1. tetragonal Hf₂Ni₂AlAs (I4̄2d), uniaxial strain ε = -1% along [001]: HSE06 (remark: doubtful) me* 0.48 m_0
2. zincblende CdSe (F4̄3m): mBEEF me* 0.11 m_0 [measured: CdSe (F-43m): electron mass = 0.119 m_e (film, doped, 10.5 nm, 4.2 K, cyclotron resonance)]
3. hexagonal Na₃Ba₃As₂Bi (P6̄2m), P = 3 GPa: r2SCAN me* 0.30 m_0
4. monoclinic SbAs₃S₄Te₂ (Cm): HSE06 me* 0.79 m_0
5. CdSnBr6 (R-3): vdW-DF-cx me* 0.22 m_0
6. Al7PAs2Sb4 (R3m): PBEsol me* 0.13 m_0
7. C5H5NO3S (P21/c), at 2 GPa: LDA me* 1.83 m_0
8. rhombohedral MgCd₂Hg₂S₅ (R3m): r2SCAN me* 0.11 m_0